We ran GGA-PBEsol on SnSe2O6 in No. 205 (under uniaxial strain of +0.75% in the [001] direction) and found that its strain energy is 0.051 meV/atom and its uniaxial stress (tension positive) is 0.186 GPa. We ran GGA-PBE on tungsten trioxide in No. 221 (remark: doubtful) and found that its directionally averaged hole effective mass (harmonic mean) is 1.734 mₑ. We ran PBE0@PBE on GeSi5N8 in No. 6 and found that its calculated direct band gap is 6.364 eV. When GaIn3O6 in No. 146 ([11-20], [0001] shear strain component = +4.5%) is calculated with DFT-LDA, the electron effective mass m* is 0.14 mₑ. In the lab, unstrained Cu3AsSe4 (I-42m) shows a density of 5.61 g/cm³. In the lab, unstrained Cu3AsSe4 (tetragonal, sphalerite-like, I-42m) shows a = 5.57, c = 10.957 Å. When famatinite-type Cu3AsSe4 (under uniaxial strain of +1.5% in the [100] direction) is calculated with r²SCAN, the length of lattice vector c is 10.99 angstrom, the theoretical density is 5.617 g/cc, the average distance from each atom to its closest neighbor is 2.396 angstrom, the shortest As–X distance (X in the first shell) is 2.457 angstrom, the d_max from As to its first coordination shell is 2.457 angstrom and the avg. transverse strain εT is -0.576 %. When Ba3Ti2ZrO9 in Cmmm (-0.8% biaxial strain in the (001) plane) is calculated with GGA-PBE, the volume is 13.6 A^3/atom. We ran GGA-PBEsol on GaPtMn2 in No. 47 (under uniaxial strain of -1% in the [010] direction) and found that its unit-cell parameter a is 2.756 angstrom, its lattice parameter b is 3.717 angstrom, its length of lattice vector c is 5.274 angstrom, its theoretical density is 11.52 g/cc, its average distance from each atom to its closest neighbor is 2.630 angstrom and its shortest Mn–X distance (X in the first shell) is 2.622 angstrom. We ran rVV10+U on MnCdAsCl in No. 187 and found that its magnetic moment is 1.25 μ_B/atom. We ran PET-OMat-S (machine-learned potential) on ZrHfMo2Si4 in Pmm2 and found that its lowest optical-branch frequency at the BZ center (negative for an imaginary mode) is 49.64 cm^-1. When Zr2HfMg in No. 25 is calculated with GGA-PBE, the calculated energy gap is 0.00 eV. We ran PET-OMat-S (machine-learned potential) on titanium in No. 191 and found that its energy relative to bcc is -106.0 meV/atom. Experimentally, Si3N4 (P31c) has an optical gap of 5.6 eV (powder, diffuse reflectance edge). We ran HSE06@PBE on alpha-silicon nitride and found that its calculated energy gap is 6.13 eV. We ran GGA-PBE on Zn3CdSTe3 in No. 6 (under biaxial strain of -1% in the (001) plane) and found that its volume is 28.2 A^3/atom. We ran GGA-PBE on CuNaHBr2 in No. 47 (at p = 5 GPa) and found that its unit-cell parameter a is 3.420 angstrom, its lattice parameter b is 3.598 angstrom, its length of lattice vector c is 7.016 angstrom, its theoretical density is 4.758 g/cc and its average distance from each atom to its closest neighbor is 2.307 angstrom. We ran SCAN on CHfSiO6 in No. 1 ((100)-plane biaxial strain: +3%, cell clamped out of plane) and found that its electron effective mass m* is 1.94 mₑ. When Cu3BiS3 in P212121 (-3.6% biaxial strain in the (100) plane) is calculated with r²SCAN, the directionally averaged hole effective mass (harmonic mean) is 0.722 mₑ.